Simulation summary

Formula	Space group	Case	Functional	Volume [Å³/atom]	lab value
lead(II) telluride	P63/mmc	-2% [0001] uniaxial strain	GFN1-xTB (tight binding)	30.1	unstrained PbTe (Fm-3m): volume 29.18 Å³/atom (diffraction)
AlHg2LiSe4	I-4	-	PET-OMat-S+D3(BJ) (machine-learned potential)	25.6	-
Pd2Cu2Sn	C2/m	+1% biaxial strain in the (001) plane	DFT (PBEsol)	14.5	-
Ni2Co3RuTa2	Cmmm	-	MACE-MPA-0 (machine-learned potential)	12.8	-
Sc2Si4O11	P-1	+1.6% uniaxial strain along [100]	rev-vdW-DF2	14.7	-
lutetium(III) iodide	P63/m	-	rev-vdW-DF2	41.4	-
NiBaTe2O8	R-3	-	SevenNet-0 (machine-learned potential)	15.3	-
PbCu2BeTe4	Ama2	-	DFT (PBEsol)	27.3	-
SnPbMg2Te4	P2/m	-	PET-OMat-S (machine-learned potential)	30.4	-
SrPbZnSb2	Cmc21	-	optPBE-vdW	31.5	-
Au3Ba6Sb2As	C2/m	ordered variant in Immm	PET-OMat-S (machine-learned potential)	35.0	-
PtPdB	P2/m	+0.75% equibiaxial strain in (001)	DFT (PBEsol)	12.7	-
Co2Cr	Pnma	-	r2SCAN meta-GGA	10.3	-
Hg2Mn2SeTe3	P3m1	-	PET-OMat-S (machine-learned potential)	32.9	-
D019 GaFe3	-	+1.5% equibiaxial strain in (0001)	DFT (PBEsol)	11.8	unstrained GaFe3 (Pm-3m): volume 12.45 Å³/atom (diffraction)
Al2Ni2PtCu	Amm2	+1.6% [001] uniaxial strain	EAM (force field)	13.3	-